DFT results

crystal & symmetry & theory & remark & result & expt. \\
\hline
Ga2Te2S & Cc, #9 & r2SCAN+rVV10 & - & calculated least direct gap with spin-orbit coupling 1.21 eV & - \\
La2MgAlO6 & R-3 & r2SCAN & - & site moments (O) 0.16 μB & - \\
La-Y-Ni-In compound LaY2Ni3In3 & Amm2, #38 & r2SCAN & - & electrons per atom (filled shells, La 5d) 2.5; band centre from the Fermi level (filled shells, La 5d) -2.14 eV; electrons per atom (filled shells, La 4f) 0.2; band centre from the Fermi level (filled shells, La 4f) -1.28 eV; electrons per atom (filled shells, Y 4d) 2.1; band centre from the Fermi level (filled shells, Y 4d) -2.07 eV & - \\
C4H10Cl3N2O2U & P-1 & r2SCAN+rVV10 & - & electron density of states mass 12 m_e; effective density of conduction states at 300 K 9.9e+20 per cm³; distance to the next conduction band of its spin 0.11 eV; hole density of states mass 22 m_e; effective density of valence states at 300 K 2.6e+21 per cm³; distance to the next valence band of its spin 0.00 eV & - \\
scandium aluminum iridium oxide ScAlIrO6 & P-31c, #163 & r2SCAN & - & sizes of spin moments (with spin-orbit coupling, Ir) 0.98 μB; sizes of spin moments (with spin-orbit coupling, O) 0.15 μB & - \\
(H3O)SO3Cl & Pnma, #62 & r2SCAN+rVV10 & - & electrons per atom (filled shells, O 2p) 4.8; band centre from the valence band top (filled shells, O 2p) -3.36 eV & - \\
lanthanum platinum indium silicide La2Pt3InSi4 & P-4m2, #115 & r2SCAN & - & unscreened plasma energy of free electrons 4.51 eV; least unscreened plasma energy over polarisations 2.47 eV; lowest plasmon 15.73 eV; sunlight absorbed by an opaque piece 47 %; daylight through a 10 nm film 29 %; width of hyperbolic range 0.00 eV & - \\
lithium magnesium tin arsenide Li3Mg5SnAs3 & R3m, #160 & r2SCAN & - & mean electron mass 0.31 m_e & - \\
Ta-Co-Au compound TaCoAu2 & P4mm, #99 & r2SCAN & - & nearest neighbours (Ta–Co) 2.63 Å; nearest neighbours (Co–Au) 2.72 Å; nearest neighbours (Ta–Au) 2.81 Å & - \\
nickel platinum oxide NiPtO4 & Cmmm, #65 & r2SCAN+U & - & bulk modulus 182 GPa & - \\
Ca-Pt-Bi compound CaPtBi & Pnma, #62 & r2SCAN & - & absorption of a small sphere in water (400 to 700 nm) 15 μm²/μm³; absorption of a small sphere in water (700 to 1350 nm) 5.7 μm²/μm³ & - \\
Rb3Li2F6 & Fmmm & r2SCAN & - & volume 16.1 Å³/atom & - \\
SnS & Cmc21 & r2SCAN+rVV10 shifted to the HSE06 gap & - & refractive index at long wavelengths 3.43; electronic permittivity 11.8; refractive index at 589 nm 4.38; birefringence at long wavelengths 0.162; birefringence at 589 nm 0.309; onset of direct absorption at 1 per μm 1.60 eV & SnS (Pnma): electronic permittivity = 19 (single crystal, along b, 300 K, oscillator fit to polarised far-infrared reflectivity); SnS (orthorhombic): refractive index = 3.6 (single crystal, infrared, extrapolated to zero wavelength, excluding lattice and free-carrier parts, infrared reflection) \\
C22H24N4O8 & P-1 & r2SCAN+rVV10 & - & volume 8.8 Å³/atom & - \\
copper americium sulfide Cu3AmS3 & P-31m, #162 & r2SCAN & - & resistivity times mean free path along worst axis 37.7 ×10⁻¹⁶ Ω m²; spin polarisation of current 100 % & - \\
ThCr2Si2-type SrCo2P2 & - & r2SCAN & - & volume 16.5 Å³/atom & volume = 16.71 Å³/atom (diffraction) \\
Zr4CoAg & P4/mcc & r2SCAN & - & colour CIELAB (L*) 79; colour CIELAB (a*) 2; colour CIELAB (b*) 3; colour CIELAB (C*) 4 & - \\
cobalt manganese selenide Co3MnSe4 & P-43m, #215 & r2SCAN & - & nearest neighbours (Co–Se) 2.43 Å; nearest neighbours (Mn–Se) 2.46 Å & - \\
Ca2Cu(SeO2Cl)2(SeO3)2 & P-1 & r2SCAN+U & - & largest spin moment within a sphere 0.71 μB & - \\
stannite CuZn2GaS4 & - & GW (G₀W₀@r2SCAN) & - & quasiparticle weight at valence top 0.72; quasiparticle weight at conduction bottom 0.80 & - \\
Ag-Al compound Ag13Al3 & Amm2, #38 & r2SCAN & - & nearest neighbours (Ag–Ag) 2.81 Å; nearest neighbours (Ag–Al) 2.82 Å & - \\
silver chromium zirconium sulfide Ag2CrZr2S6 & P2/c, #13 & r2SCAN & - & states at the Fermi level 0.36 per eV per atom & - \\
La3RuIn3Ge2 & P-62m & r2SCAN & metallic, and in good metals electrons carry most of the heat & bulk over shear modulus 1.66; longitudinal sound speed 4.20 km/s; transverse sound speed 2.43 km/s; mean sound speed 2.70 km/s; Debye temperature 276 K; minimum lattice thermal conductivity 0.59 W/(m K) & - \\
Na3TcN3 & P21/c & r2SCAN & - & nearest neighbours (Tc–N) 1.76 Å; nearest neighbours (Na–N) 2.32 Å & - \\